Computed values

| compound | space group | case | theory | remark | result | observed |
|---|---|---|---|---|---|---|
| LuAl3O6 | R3, No. 146 | lattice parameters set to GaAl3O6 values | GGA-PBEsol | - | me* 0.45 m₀ | - |
| HfPtS4 | - | ultrathin sheet | rSCAN | - | VBM depth below vacuum 6.51 eV | - |
| NbTa5C6 | P-3m1 | - | PET-OMAD-S (machine-learned potential) | - | lowest ω_opt(Γ) (< 0 if imaginary) 68.66 1/cm | - |
| CoFeB | Ima2 | +0.8% biaxial strain in the (001) plane | GGA-PBEsol | - | magnetization M 0.97 μ_B/atom | - |
| Ni8GeSi7 | Pm | - | SevenNet-l3i5 (machine-learned potential) | - | volume per atom 12.3 Å³ per atom | - |
| ordered MoSe1.5Te0.5 | P3m1, No. 156 | -3% (0001) biaxial strain | PBE+D3(BJ) | - | lowest ω_opt(Γ) (< 0 if imaginary) 32.09 1/cm | - |
| Zr3Mo3GaSn | R3, No. 146 | at 6 GPa | r²SCAN+rVV10 | - | average DOS within approximately ±0.2 eV of the Fermi level 0.999 states/eV per atom | - |
| Pb2ZrSnO6 | P4mm, No. 99 | -0.5% (110) biaxial strain | GGA-PBEsol | - | lattice parameter a 4.119 Å; c lattice constant 8.252 Å; volumetric mass density 8.545 g/cc; average nearest-neighbor distance ⟨dNN⟩ 2.139 Å; shortest center-to-vertex distance in the Pb coordination polyhedron 2.543 Å; longest Pb–neighbour distance in the first coordination sphere 2.580 Å | - |
| V2CN | P4/mmm, No. 123 | ε_biax = -2.4% in the (110) plane, all other strains zero | GGA-PBEsol | - | average DOS within approximately ±0.2 eV of the Fermi level 0.614 states/eV per atom; average Fermi velocity 4.812 10⁵ m/s | - |
| copper(II) oxide | P63mc, No. 186 | - | GGA-PBE | - | elastic Debye temperature θD 279.5 K | CuO (C2/c): Debye temperature = 390 K (calorimetric, low-temperature heat capacity) |
| GaBBi2 | P3m1, No. 156 | +1.6% (0001) biaxial strain | GGA-PBE | - | average DOS within approximately ±0.2 eV of the Fermi level 0.220 states/eV per atom; mean in-plane normal stress in the tension-positive convention 1.456 GPa | - |
| BiSbSe3 | - | ultrathin sheet | r²SCAN | doubtful | VBM depth below vacuum 5.84 eV | - |
| WSSe | P-6m2, No. 187 | P-6m2 ordered phase, 5% dissimilar pairs | PBE+D3(BJ) | - | computed minimum direct energy gap 1.526 eV | WSSe (alloy, P63/mmc): optical gap = 1.77 eV (1 layer, micro-photoluminescence peak) |
| SiWO5 | Pm, No. 6 | - | GGA-PBEsol | doubtful | me* 2.34 m₀ | - |
| CdLaScO4 | I4mm, No. 107 | - | SevenNet-l3i5 (machine-learned potential) | - | volume per atom 15.2 Å³ per atom | - |
| fcc wolfram | - | - | GFN1-xTB (tight binding) | doubtful: the cell is unstable against strain in DFT | compression modulus 287 GPa | W (Im-3m): bulk modulus = 310.6 GPa (single crystal, 298 K, ultrasonic pulse superposition) |
| ZrTiH2 | Pmmm | +3% uniaxial strain along [010] | RPBE | - | volume per atom 12.0 Å³ per atom | - |
| HfSiC2 | P63mc | - | GGA-PBE | - | lowest ω_opt(Γ) (< 0 if imaginary) 18.68 1/cm | - |
| D022 tantalum trialuminide | - | at 8 GPa | vdW-DF-C09 | - | volume per atom 15.0 Å³ per atom | TaAl3 (I4/mmm) at ambient pressure: volume = 15.75 Å³/atom (293 K, diffraction) |
| RbCa4AsO3 | P-6m2, No. 187 | +1.6% axial strain in the [0001] direction | GGA-PBE | without LO-TO splitting | highest-frequency Γ mode without LO–TO splitting 484 1/cm | - |
| NiIn2O4 | I4/mmm, No. 139 | - | HSE | - | magnetization M 0.26 μ_B/atom | - |
| ordered ScGa0.5Al0.5O3 | P-6m2, No. 187 | -2.25% axial strain in the [1-100] direction | B3LYP | - | computed minimum direct energy gap 5.518 eV | - |
| CuHgMnO4 | Cmcm | - | PBE+U | - | volume per atom 13.7 Å³ per atom | - |
| ordered Ta0.5Nb0.5Co3Al2 | Pmm2, No. 25 | - | GGA-PBE | - | E_form -0.42 eV/atom | - |
| GdAu4Si2 | P42/mmc, No. 131 | - | PBE+U | - | computed Eg sampled on the k-grid (possibly larger than the full-zone gap, set to 0 when less than 0.1 eV) 0.00 eV | - |
| TaHf5C4Si2 | P-3m1 | - | GGA-PBE | - | average DOS within approximately ±0.4 eV of the Fermi level 0.260 states/eV per atom | - |
| Fe2CoNi | P4/mmm, No. 123 | +1% (001) biaxial strain | DFT-LDA | - | strain component in the direction normal to (001) -1.023 % | - |
| GaAl2Sb3 | Imm2, No. 44 | - | r²SCAN | - | computed minimum direct energy gap 1.344 eV | - |
| Al3NPAs | P3m1, No. 156 | - | PET-OMAD-S (machine-learned potential) | - | E_form -0.50 eV/atom | - |
| sodium niobium oxide | R3m, No. 160 | - | GGA-PBEsol | - | computed energy gap 2.41 eV | NaNbO3 (Pbcm): band gap = 3.4 eV (photoconductivity) |
| Mo3InTe3 | P63/m, No. 176 | +2% uniaxial deformation along [11-20], cell otherwise fixed | PET-OMAD-S (machine-learned potential) | - | lowest ω_opt(Γ) (< 0 if imaginary) 31.76 1/cm | - |
| ordered Hg0.625Zn0.375S0.5Se0.5 | Cm, No. 8 | - | Stillinger-Weber (force field) | without LO-TO splitting | highest-frequency Γ mode without LO–TO splitting 418 1/cm | - |